DFT results

At the rSCAN level, MoSiGe [P3212] shows a cell volume per atom of 14.2 Å3/atom.
At the HSE level, Ag₂CrO₁₆Sc₂W₃ [#115] shows a cell volume per atom of 13.6 Å3/atom.
At the r²SCAN level, MnNi₆Ta [#123] shows a cell volume per atom of 11.6 Å3/atom.
At the vdW-DF-cx level, AlNbO₄ [#15] shows a cell volume per atom of 9.5 Å3/atom.
According to PET-OMat-S (machine-learned potential), Mg2ZnHg7S6Se4 [C2] has a cell volume per atom of 26.9 Å3/atom.
At the r²SCAN level, Ta8Nb5 [P-1] shows a cell volume per atom of 18.0 Å3/atom.
According to MACE-MPA-0 (machine-learned potential), HfO₈Ti₂Zr [#82] has a cell volume per atom of 11.0 Å3/atom.
At the SevenNet-0 (machine-learned potential) level, B₈CrW₇ [#5] shows a cell volume per atom of 10.4 Å3/atom.
At the GGA-PBEsol level, AgNi₂Zr₂ [#127] shows a cell volume per atom of 16.1 Å3/atom.
According to r²SCAN, GeMg₄N₈SiTi₂ [#6] has a cell volume per atom of 11.8 Å3/atom.
According to EAM (force field), Au₆CuPd [#139] has a cell volume per atom of 16.1 Å3/atom.
At the r2SCAN+rVV10 level, Co₂Cr₂NbV₃ [#107] (remark: doubtful) shows a cell volume per atom of 12.7 Å3/atom.
According to r²SCAN, Cd₂Ta₃ [#139] has a cell volume per atom of 19.2 Å3/atom.
According to r²SCAN, BeMgP₄Pb₂ [#82] has a cell volume per atom of 23.5 Å3/atom.
According to GGA-PBEsol, Ni₃Pt₄Ta₂ [#12] has a cell volume per atom of 13.9 Å3/atom.
At the r²SCAN level, BaCuO₃Sr [#15] shows a cell volume per atom of 15.8 Å3/atom.
At the GGA-PBEsol level, F₆MoV [#148] shows a cell volume per atom of 13.3 Å3/atom.
According to HSE, CaMgSe₂ [#38] has a cell volume per atom of 28.2 Å3/atom.
At the r²SCAN level, I₆PdRb₂ [#225] shows a cell volume per atom of 40.4 Å3/atom. When it is measured, the volume is 38.87 Å³/atom (diffraction).
At the HSE level, Be₂HgSeTe₃Zn [#25] shows a cell volume per atom of 25.5 Å3/atom.
According to r²SCAN, SSe₂TeZn₄ [#6] has a cell volume per atom of 23.3 Å3/atom.
According to GGA-PBEsol, Ga₂SrZn [#63] has a cell volume per atom of 20.6 Å3/atom.
At the mBEEF level, S₃Sc₂Se₃Zr₂ [#6] shows a cell volume per atom of 23.6 Å3/atom.
At the SOGGA11 level, ZnInGa [P-1] shows a cell volume per atom of 21.2 Å3/atom.
According to r²SCAN, Co₅Fe₂Ge [#55] (remark: doubtful: it relaxed to a cell whose proportions differ from the given one's by over 8%) has a cell volume per atom of 11.4 Å3/atom.
At the r²SCAN level, Al₂GeTe [#122] shows a cell volume per atom of 26.7 Å3/atom.
At the SevenNet-l3i5 (machine-learned potential) level, Bi₂CaSc [#166] shows a cell volume per atom of 31.0 Å3/atom.
According to r²SCAN, Al₄Cu [#139] has a cell volume per atom of 14.8 Å3/atom.
At the GGA-PBEsol level, NbO₈TiW₂ [#35] shows a cell volume per atom of 11.0 Å3/atom.
At the r2SCAN+D3(BJ)-ATM level, CaO₆Ta₂ [#12] shows a cell volume per atom of 13.6 Å3/atom. Measurements on CaO6Ta2 (Pnma) find a volume of 12.41 Å³/atom (diffraction).
According to LDA, AlTe [#12] has a cell volume per atom of 30.1 Å3/atom.
At the GGA-PBEsol level, AgAu₇Bi₂In₄Sb₂ [#8] shows a cell volume per atom of 21.8 Å3/atom.